Calculated properties

GaInSb$_{2}$ (P3m1) was studied in PBE, where its volume equals 33.3 Å³ per atom.
magnesium germanium nitride (P3m1) was studied in PET-MAD-S 1.6 (machine-learned potential), where its volume equals 12.0 Å³ per atom.
Within EAM (force field), MoW (Cmme) is found to have a volume of 15.8 Å³ per atom.
Within vdW-DF, lithium hexachloroniobate (R-3) (uniaxial [0001] strain of -2.4%) is found to have a volume of 25.0 Å³ per atom.
Within r2SCAN, WNbCo6 (P4/mmm) is found to have a volume of 11.5 Å³ per atom.
Within r2SCAN+D3(BJ), antimony(III) telluride (R-3m) is found to have a volume of 32.7 Å³ per atom. As measured, it has a volume of 31.97 Å³/atom (302 K, diffraction).
MoW$_{3}$S$_{2}$Se$_{6}$ (Pm) (uniaxial [010] strain of +3%) was studied in PBE+D3(BJ), where its volume equals 19.5 Å³ per atom.
NiHgAl4 (R-3m) (-2% biaxial strain in the (0001) plane) was studied in PBEsol, where its volume equals 17.1 Å³ per atom.